Crystal & Symmetry & Functional & Remark & Result & experiment \\
\hline
ScLiSn & F-43m & GGA-PBEsol & - & elastic constant C44 38.79 GPa; Poisson's ratio (Hill average) 0.249; longitudinal speed of sound in a polycrystal 4.634 km/s; transverse speed of sound in a polycrystal 2.679 km/s; elastic Debye temperature 323.2 K & - \\
zinc silicon nitride & R3m, no. 160 & PET-MAD-S 1.6+D3(BJ) (machine-learned potential) & - & elastic constant C44 83.02 GPa & - \\
CuIO$_{3}$ & P6$_{3}$, no. 173 & MACE-MPA-0 (machine-learned potential) & doubtful: it relaxed to a cell whose proportions differ from the given one's by over 8% & elastic constant C44 9.10 GPa; Poisson's ratio (Hill average) 0.354; longitudinal speed of sound in a polycrystal 2.753 km/s; transverse speed of sound in a polycrystal 1.308 km/s; elastic Debye temperature 174.8 K & - \\
Hf3Si3N8 & P-6 & MACE-MPA-0 (machine-learned potential) & - & elastic constant C44 23.80 GPa; Poisson's ratio (Hill average) 0.436 & - \\
Ba$_{3}$Sc$_{2}$O$_{6}$ & I4/mmm, no. 139 & MACE-MPA-0 (machine-learned potential) & - & elastic constant C44 39.87 GPa; Poisson's ratio (Hill average) 0.303; longitudinal speed of sound in a polycrystal 5.387 km/s; transverse speed of sound in a polycrystal 2.866 km/s; elastic Debye temperature 368.6 K & - \\
CaCdAsCl & P$\bar{6}$m2, no. 187 & MACE-MPA-0 (machine-learned potential) & - & elastic constant C44 9.97 GPa; Poisson's ratio (Hill average) 0.364; longitudinal speed of sound in a polycrystal 4.004 km/s; transverse speed of sound in a polycrystal 1.850 km/s; elastic Debye temperature 202.0 K & - \\
iridium & - & DFT-LDA & - & elastic constant C44 295.2 GPa; Poisson's ratio (Hill average) 0.249; longitudinal speed of sound in a polycrystal 5.591 km/s; transverse speed of sound in a polycrystal 3.231 km/s; elastic Debye temperature 445.3 K & C44 256 GPa (fcc, 298 K), Poisson's ratio 0.26 (fcc, 293 K), longitudinal speed of sound 5.444 km/s (298 K, quasi-isotropic), transverse speed of sound 3.145 km/s (298 K, quasi-isotropic), Debye temperature 430 K (fcc, mean value) \\
niobium phosphide & I4$_{1}$md, no. 109 & PET-OMAD-S (machine-learned potential) & - & elastic constant C44 89.39 GPa; Poisson's ratio (Hill average) 0.278; longitudinal speed of sound in a polycrystal 6.733 km/s; transverse speed of sound in a polycrystal 3.735 km/s; elastic Debye temperature 496.0 K & C44 109 GPa (tetragonal non-centrosymmetric, single crystal, 77 K, ultrasound pulse-echo) \\
Cu2HgBr4 & I-42m & DFT-LDA & - & elastic constant C44 8.01 GPa; Poisson's ratio (Hill average) 0.363; longitudinal speed of sound in a polycrystal 2.410 km/s; transverse speed of sound in a polycrystal 1.119 km/s; elastic Debye temperature 128.4 K & - \\
KNaHI & P4mm, no. 99 & SevenNet-l3i5+D3(BJ) (machine-learned potential) & - & elastic constant C44 1.50 GPa; Poisson's ratio (Hill average) 0.327 & - \\
Mg$_{2}$ZrTiO$_{6}$ & R3, no. 146 & SevenNet-0 (machine-learned potential) & - & elastic constant C44 63.69 GPa; Poisson's ratio (Hill average) 0.308; longitudinal speed of sound in a polycrystal 7.466 km/s; transverse speed of sound in a polycrystal 3.930 km/s; elastic Debye temperature 584.8 K & - \\
Li2Be2AsSb & P-6m2 & PET-MAD-S 1.6 (machine-learned potential) & - & elastic constant C44 13.63 GPa; Poisson's ratio (Hill average) 0.246; longitudinal speed of sound in a polycrystal 4.915 km/s; transverse speed of sound in a polycrystal 2.851 km/s; elastic Debye temperature 361.2 K & - \\
ordered HgS$_{0.2}$Te$_{0.8}$ & I4/mmm, no. 139 & PET-MAD-S 1.6 (machine-learned potential) & - & elastic constant C44 19.25 GPa & - \\
ordered HgS$_{0.5}$Se$_{0.5}$ & P3m1, no. 156 & SevenNet-l3i5 (machine-learned potential) & - & elastic constant C44 10.98 GPa & - \\
Mn$_{6}$InZnN$_{2}$ & P4/mmm, no. 123 & SevenNet-0 (machine-learned potential) & - & elastic constant C44 40.88 GPa & - \\
AsBrCd$_{2}$ & P3m1, #156 & DFT-LDA & doubtful: the cell is unstable against strain in DFT & elastic constant C44 4.92 GPa; Poisson's ratio (Hill average) 0.426; longitudinal speed of sound in a polycrystal 2.861 km/s; transverse speed of sound in a polycrystal 1.028 km/s; elastic Debye temperature 112.3 K & - \\